First-principles data

HfSe$_3$ in P2$_1$/m, substitutional Be on the Se site (site 3 of 3), 1 out of 24; r2SCAN+rVV10 (remark: doubtful: it includes the strain energy of another functional's geometry); ΔE$_{sub}$: 1.8 eV
orthorhombic Ga$_2$Se$_3$, neutral Se vacancy (3-fold site), calculated in a cell of 45 atoms; DD-PBE0; theoretical max. energy gap near E$_F$: 0.892 eV; theoretical E$_{gap}$ (HOMO-LUMO): 0.892 eV [lab value: undoped Ga2Se3 (phase not stated): band gap = 1.9 eV]
Pt$_7$Hf in I4/mmm; PET-OMat-S (machine-learned potential) (remark: without LO-TO splitting); highest-frequency Γ mode without LO–TO splitting: 172 cm^-1
fergusonite NbYO$_4$, substitutional Ni on the Nb site, 1 out of 4; BEEF-vdW; total magnetic moment per cell: 0.998 μB; maximum atom-resolved spin moment: 0.297 μB
SnBa$_3$Cl$_2$ in Immm, (010) facet, thickness t = 9.9 Å; r2SCAN; near-Fermi-level density of states (DOS, window half-width ≈ 0.2 eV): 0.273 states/eV per atom
AgSrBaSb in F-43m, neutral Ag-on-Sr antisite defect, 32-atom cell, μ$_i$ = μ$_i$(pure element); PBEsol; ΔE$_f$: 2.2 eV
Sn$_3$Mo$_2$Te$_{10}$ in C2/m; HSE06 (remark: doubtful: it includes the strain energy of another functional's geometry); E$_{form}$: -0.1 eV/atom
minium (Pb$_3$O$_4$), substitutional Si on the Pb site (6-fold site), 1 out of 12; r2SCAN; theoretical max. energy gap near E$_F$: 1.372 eV; theoretical E$_{gap}$ (HOMO-LUMO): 1.372 eV [lab value: undoped Pb3O4 (P42/mbc): band gap = 2.1 eV (powder, optical)]
IrSc$_3$O in Cmcm, neutral O vacancy, calculated in a cell of 30 atoms; r2SCAN; near-Fermi-level density of states (DOS, window half-width ≈ 0.4 eV): 0.737 states/eV per atom
NbTi$_3$Ge$_8$ in C222, neutral Ti vacancy (site 2 of 2), 24-atom cell, μ$_i$ = μ$_i$(pure element); PBEsol; ΔE$_f$: 3.3 eV
Pd6InBi2 in P-62m; PBEsol; near-Fermi-level density of states (DOS, window half-width ≈ 0.2 eV): 0.191 states/eV per atom; Hill-averaged shear modulus G$_H$: 35.62 GPa; E$_{VRH}$: 98.43 GPa; elastic stiffness constant C$_{11}$: 206.5 GPa; elastic stiffness constant C$_{12}$: 129.3 GPa; elastic stiffness constant C$_{13}$: 112.7 GPa
Al$_4$GaCu$_7$ in P-1, neutral Al vacancy (next to 3 Al, 8 Cu and 1 Ga), calculated in a cell of 24 atoms; PBEsol (remark: doubtful); near-Fermi-level density of states (DOS, window half-width ≈ 0.4 eV): 0.247 states/eV per atom
Ti in P6/mmm, substitutional Ag impurity (14-fold site), 1 out of 36; r2SCAN (remark: doubtful: the average over energy may be far from the value at the Fermi level itself, and can even change the other way); near-Fermi-level density of states (DOS, window half-width ≈ 0.4 eV): 1.048 states/eV per atom
CsVSe2 in C2/c, (001) surface, 8.0 Å film; HSE06 (remark: doubtful: it includes the strain energy of another functional's geometry); specific surface energy: 0.4 J/m2
VZnO$_3$ in Cmcm; PBEsol; bulk modulus: 131 GPa
GaAl$_3$In$_6$P$_2$As$_8$ in C2; HSE06; E$_{form}$: -0.4 eV/atom
Al$_5$P$_3$As$_2$, film, in (010) orientation,, film thickness ~8 Å, {110}-oriented with respect to the parent cubic axes, N in place of the outermost As; r2SCAN; ionization potential (IP): 5.4 eV
Li6UO6 in R-3m, (10-11) surface, 10.3 Å film; HSE06; conduction band minimum below the vacuum level: 1.6 eV
ZnPd$_3$La$_2$Ge$_4$ in P-4m2; optB88-vdW; near-Fermi-level density of states (DOS, window half-width ≈ 0.4 eV): 0.427 states/eV per atom
Ge$_2$Mg$_2$SeS$_2$Te in Cm; HSE06; S–neighbour distance averaged over the 5 closest atoms: 2.652 Å; Se–neighbour distance averaged over the 5 closest atoms: 2.758 Å
GaFe$_6$Mn in P-6m2; rev-vdW-DF2 (remark: doubtful); near-Fermi-level density of states (DOS, window half-width ≈ 0.4 eV): 1.071 states/eV per atom; spin polarization near E$_F$: 0.14 %; maximum atom-resolved spin moment: 2.443 μB
Ga$_8$P$_3$As$_5$ in R3m, neutral P-on-Ga antisite defect (site 5 of 8), 48-atom cell, μ$_i$ = μ$_i$(pure element); HSE06 (remark: doubtful: it includes the strain energy of another functional's geometry); ΔE$_f$: 3.2 eV
Ti$_2$ZrO$_6$ in C2, neutral Zr-on-Ti antisite defect, calculated in a cell of 36 atoms; GW (G0W0@r2SCAN); theoretical max. energy gap near E$_F$: 6.615 eV; theoretical E$_{gap}$ (HOMO-LUMO): 6.615 eV
RbSb in P2$_1$2$_1$2$_1$, (001) facet, thickness t = 19.1 Å; HSE06; ⟨d$_{NN}$⟩: 3.261 Å; slab thickness d between the centres of the outermost atoms: 18.05 Å; min. internuclear distance: 2.854 Å
BiAg$_2$SbSe$_4$ in Imma, (110) facet, thickness t = 5.7 Å; PET-MAD-S 1.6 (machine-learned potential); specific surface energy: 0.2 J/m2
VHf$_2$N$_3$ in P-3m1; PBEsol (remark: doubtful); E$_{form}$: -1.6 eV/atom
Y3Au4Ga2 in C2/m, (010) surface, 6.8 Å film; HSE06 (remark: doubtful: it includes the strain energy of another functional's geometry); specific surface energy: 1.4 J/m2
Zn$_8$Se$_3$Te$_5$ in Cm; HSE06; theoretical max. energy gap near E$_F$: 1.643 eV; theoretical E$_{gap}$ (HOMO-LUMO): 1.643 eV
AlSc$_4$Mg$_3$ in P4/mmm, (110) facet, thickness t = 9.9 Å; r2SCAN; specific surface energy: 1.2 J/m2
W$_2$Ti$_2$C$_3$ in C2/m, (001) facet, thickness t = 15.4 Å; r2SCAN; specific surface energy: 2.8 J/m2
AuRhNb in I4mm; r2SCAN; V/N: 16 Å3/atom
anti-ThCr2Si2-type BiLa$_2$O$_2$, substitutional Be on the Bi site, 1 out of 5; PBEsol; ΔE$_{sub}$: 3.3 eV